Computed values

Crystal & Symmetry & Case & experiment & Theory & Calculated minimum direct band gap [eV] \\
\hline
Sr2TaNbF14 & Pm & - & - & GGA-PBEsol & 4.973 \\
ScAl5N6 & P3m1 & - & - & HSE & 4.320 \\
Ru4GeSi3 & R3 & at 2 GPa & - & HSE & 0.810 \\
scheelite-type YVO4 & I41/a & - & YVO4 (I41/amd): optical gap = 4.0 eV (approximate absorption edge) & DFT-LDA & 2.831 \\
Au2ZnSiTe4 & I-4 & - & - & TPSSh & 0.496 \\
MgPbS2 & C2/m & - & - & HSE & 2.462 \\
Hf2SnS3Se3 & P3m1 & - & - & r²SCAN+D3(BJ) & 1.503 \\
Sn2HfSiO8 & C2/m & - & - & DD-r²SCANH & 5.493 \\
Li2SiF6 & P-31m & - & - & M05-2X & 15.46 \\
GaAlB2N4 & Pm & -1.5% biaxial strain in the (010) plane & - & DSH & 6.247 \\
NaIrTe2 & P6_3/mmc & - & - & DSH & 1.306 \\
FrRb3I4 & Cmmm & on the lattice of FrK3I4 & - & HSE & 4.869 \\
Li2CaSiS4 & I-42m & - & - & HSE & 3.732 \\
cubic pyrochlore Ca2Ta2O7 & - & at 7.5 GPa & - & HSE & 3.811 \\
RbMgSbCl6 & P312 & on the lattice of RbMgSbBr6 & - & HSE & 4.371 \\
BaGaH5 & F-43m & - & - & WC & 2.645 \\
chalcopyrite CuBS2 & - & +1% biaxial strain in the (110) plane & unstrained CuBS2 (I-42d): band gap = 3.61 eV (powder, UV-Vis diffuse reflectance) & HSE03 & 2.625 \\
ZnWS4 & C2/c & - & - & B1WC & 0.498 \\
SbTaO4 & Cmc2_1 & - & SbTaO4 (Pna21): band gap = 3.7 eV (powder, diffuse reflectance) & HISS & 4.741 \\
RbYIn2I6 & R3 & - & - & HISS+SOC & 3.354 \\
skippenite (Bi2Se2Te) & - & +1.5% biaxial strain in the (0001) plane & unstrained Bi2Se2Te (alloy, R-3m): band gap = 0.25 eV (ARPES at 10-80 K) & rVV10 & 0.400 \\
AgZnSbO4 & I-4 & on the lattice of AgZnPO4 & - & v2-sregTM & 0.651 \\
CdGaAsSe & R3m & - & - & MS2 & 0.527 \\
α-Si3N4 & - & +1.5% biaxial strain in the (11-20) plane & unstrained Si3N4 (P31c): optical gap = 5.6 eV (powder, diffuse reflectance edge) & r²SCAN & 5.412 \\
Sr6PbO8 & Fm-3m & - & - & r²SCANh & 2.886 \\
Cd2Zr3O8 & C2/m & -0.8% uniaxial strain along [001] & - & HSE & 4.998 \\
HfSn3O8 & P-4m2 & -0.5% uniaxial strain along [001] & - & HSE & 4.245 \\
RaPdBr6 & R-3m & on the lattice of RaPdCl6 & - & HSE & 0.612 \\
InGaN2 & P-4m2 & -1% biaxial strain in the (100) plane & In0.5Ga0.5N (alloy, wurtzite, P63mc): band gap = 1.75 eV (film, 295 K, optical absorption) & SCAN0 & 2.260 \\
MgZnSn2As4 & Pc & on the lattice of MgZnGe2As4 & - & GGA-PBEsol & 0.619 \\
MoS2 & R3m & on the lattice of MoSe2 & - & HSE & 1.662 \\
KSe & Immm & - & - & GGA-PBEsol & 1.223 \\